Computed values

1. HfSSe [P-3m1, No. 164]: PBE+D3(BJ) computed bandgap 0.55 eV
2. Mg2AsCl [R3m, No. 160]: HSE06 computed bandgap 0.65 eV
3. BaSrZrTiO6 [I-4, No. 82]: PBE0 computed bandgap 4.82 eV
4. α-alane (AlH3): HSE06 computed bandgap 3.66 eV; vs experimental value: optical gap = 3.72 eV (powder, UV-vis diffuse reflectance absorption edge)
5. Al3Ga3As4Sb2 [Cm]: WC computed bandgap 0.58 eV
6. Ga2TeSe [R3m]: HSE06@PBE computed bandgap 1.02 eV; vs experimental value: GaTe0.5Se0.5 (alloy, monoclinic, C2/m): band gap = 1.8 eV (nanostructure, photoluminescence)
7. Ga5P2As3 [R3m, No. 160], (11-20) surface plane, film 4.0 angstroms in thickness: PBE computed bandgap 1.69 eV; vs experimental value: bulk GaAs0.6P0.4 (alloy, F-43m): band gap = 1.91 eV (300 K)
8. Na4IrO4 [I4/m, No. 87], (001) surface plane, film 9.4 angstroms in thickness: r2SCAN+rVV10 computed bandgap 0.00 eV
9. Mg [R-3m, No. 166]: LDA computed bandgap 0.00 eV; vs experimental value: Mg (phase not stated): band gap = 0 eV (a metal, no gap)
10. rhombohedral GeSe [R3m], (11-20) surface, 3.9 Å film: PBEsol computed bandgap 0.96 eV; vs experimental value: bulk GeSe (Pnma): band gap = 1.2 eV (optical)
11. HfTi2Fe [P4/mmm, No. 123], (110) surface plane, film 4.2 angstroms in thickness: LDA (remark: doubtful) computed bandgap 0.00 eV
12. SnGeS2 [Pmc21], sheet, 3 layers: HSE06@PBE computed bandgap 1.08 eV
13. SnGeS3Se [P1, No. 1]: PBE0@PBE computed bandgap 3.63 eV
14. Cs2LiSbBr6 [Amm2, No. 38]: HSE06@PBE computed bandgap 0.95 eV
15. GeSb2Te4 [R3m], sheet, 1 layer: HSE06 computed bandgap 0.67 eV
16. CuZn [R-3m, No. 166]: rev-vdW-DF2 computed bandgap 0.00 eV; vs experimental value: CuZn (Pm-3m): band gap = 0 eV (metallic, no gap)